Simulation summary

| Formula | Space group | System | Functional | Remark | Result | expt. |
|---|---|---|---|---|---|---|
| hexagonal yttrium monotelluride (YTe) | P-6m2, hexagonal | cell parameters taken from ZrTe | DFT-PBE | - | density of states within about 0.2 eV of the Fermi level 1.219 states/eV per atom; mean Fermi velocity 2.854 10⁵ m/s | - |
| cubic AuIn2 | Fm-3m, cubic | -1% uniaxial strain parallel to [001] | PBE+D3(BJ) | - | density of states within about 0.2 eV of the Fermi level 0.347 states/eV per atom; mean Fermi velocity 11.42 10⁵ m/s; energy relative to the unstrained cell 0.219 meV/atom; uniaxial stress, positive in tension -0.419 GPa | - |
| C15 YNi2 | - | - | revPBE | doubtful | density of states within about 0.2 eV of the Fermi level 0.565 states/eV per atom | - |
| beta-PdCu | - | - | DFT-r2SCAN | doubtful | density of states within about 0.2 eV of the Fermi level 0.587 states/eV per atom | - |
| orthorhombic TiNbCu2 | Pmmm, orthorhombic | - | revPBE | - | density of states within about 0.2 eV of the Fermi level 0.993 states/eV per atom; mean Fermi velocity 3.694 10⁵ m/s | - |
| HfTi2NbN4 | P-6m2 | on the lattice of HfZr2NbN4 | DFT-PBEsol | - | density of states within about 0.2 eV of the Fermi level 0.470 states/eV per atom | - |
| cubic tantalum carbide | - | - | DFT-PBEsol | - | density of states within about 0.2 eV of the Fermi level 0.311 states/eV per atom; mean Fermi velocity 9.643 10⁵ m/s; Drude plasma energy (mean over directions) 8.287 eV; resistivity times mean free path, ρλ (mean over directions) 6.964 10⁻¹⁶ Ω m² | plasma energy 7.9 eV (fit to optical phase data) |
| trigonal Li2F | P-3m1, trigonal | - | PW91 | - | density of states within about 0.2 eV of the Fermi level 0.136 states/eV per atom | - |
| TaSiC2 | P-6m2 | - | r²SCAN+SOC | - | density of states within about 0.2 eV of the Fermi level 0.385 states/eV per atom | - |
| tetragonal TiWCN | P4/mmm, tetragonal | - | DFT-PBEsol | - | density of states within about 0.2 eV of the Fermi level 0.453 states/eV per atom; Drude plasma energy (mean over directions) 8.434 eV; Drude plasma energy (in the basal plane) 8.210 eV; Drude plasma energy (along c) 8.864 eV; resistivity times mean free path, ρλ (mean over directions) 5.540 10⁻¹⁶ Ω m²; resistivity times mean free path, ρλ (in the basal plane) 5.916 10⁻¹⁶ Ω m² | - |
| cubic potassium (K) | Im-3m, cubic | - | DFT (LDA) | - | density of states within about 0.2 eV of the Fermi level 0.663 states/eV per atom; mean Fermi velocity 8.673 10⁵ m/s; Drude plasma energy (mean over directions) 4.702 eV; resistivity times mean free path, ρλ (mean over directions) 19.14 10⁻¹⁶ Ω m² | plasma energy 3.9 eV |
| titanium nitride (TiN) | - | +2.4% uniaxial strain parallel to [001] | DFT-r2SCAN | - | density of states within about 0.2 eV of the Fermi level 0.417 states/eV per atom; mean Fermi velocity 7.134 10⁵ m/s; Drude plasma energy (mean over directions) 7.767 eV; Drude plasma energy (in the basal plane) 7.850 eV; Drude plasma energy (along c) 7.599 eV; resistivity times mean free path, ρλ (mean over directions) 6.028 10⁻¹⁶ Ω m² | unstrained TiN (Fm-3m): plasma energy 7 eV |
| B2 SrCd | - | - | DFT-PBEsol | - | density of states within about 0.2 eV of the Fermi level 0.703 states/eV per atom; mean Fermi velocity 5.679 10⁵ m/s; shear modulus (Hill average) 17.77 GPa; Young's modulus (Hill average) 44.08 GPa; elastic constant C11 44.26 GPa; elastic constant C12 20.29 GPa | - |
| Heusler LiAg2Sn | Fm-3m | - | DFT-r2SCAN | - | density of states within about 0.2 eV of the Fermi level 0.231 states/eV per atom; mean Fermi velocity 12.15 10⁵ m/s | - |
| hexagonal YHg2 | P6/mmm, hexagonal | cell parameters taken from LaHg2 | DFT-r2SCAN | - | density of states within about 0.2 eV of the Fermi level 0.677 states/eV per atom; mean Fermi velocity 5.669 10⁵ m/s | - |
| TiZrC2 | I41/amd | - | DFT-PBEsol | - | density of states within about 0.2 eV of the Fermi level 0.151 states/eV per atom; shear modulus (Hill average) 169.8 GPa; Young's modulus (Hill average) 413.8 GPa; elastic constant C11 501.1 GPa; elastic constant C12 112.1 GPa; elastic constant C13 116.3 GPa | - |
| cubic niobium monoxide (NbO) | Pm-3m, cubic | - | MS2 | - | density of states within about 0.2 eV of the Fermi level 0.366 states/eV per atom | - |
| tetragonal NbMo2Pt | P42/mmc, tetragonal | - | DFT-r2SCAN | - | density of states within about 0.2 eV of the Fermi level 1.155 states/eV per atom | - |
| cubic ScCd | Pm-3m, cubic | cell parameters taken from AgCd | RPBE | - | density of states within about 0.2 eV of the Fermi level 1.038 states/eV per atom; mean Fermi velocity 3.316 10⁵ m/s; Drude plasma energy (mean over directions) 4.211 eV; resistivity times mean free path, ρλ (mean over directions) 11.07 10⁻¹⁶ Ω m² | - |
| tetragonal Sc2BGe2 | I4/mmm, tetragonal | - | DFT-PBE | - | density of states within about 0.2 eV of the Fermi level 0.521 states/eV per atom | - |
| tetragonal NbRh2Al | P4/mmm, tetragonal | - | DFT (LDA) | - | density of states within about 0.2 eV of the Fermi level 0.537 states/eV per atom; mean Fermi velocity 5.723 10⁵ m/s | - |
| TiPd2Al | Fm-3m | on the lattice of ZrPd2Al | DFT (LDA) | - | density of states within about 0.2 eV of the Fermi level 0.895 states/eV per atom; mean Fermi velocity 2.927 10⁵ m/s | - |
| CsCl-type ruthenium monosilicide | - | - | DFT-PBEsol | - | density of states within about 0.2 eV of the Fermi level 0.120 states/eV per atom; Drude plasma energy (mean over directions) 5.753 eV; resistivity times mean free path, ρλ (mean over directions) 16.95 10⁻¹⁶ Ω m² | - |
| cubic AgCu2Ge | Fm-3m, cubic | - | AM05 | - | density of states within about 0.2 eV of the Fermi level 0.226 states/eV per atom; mean Fermi velocity 10.43 10⁵ m/s | - |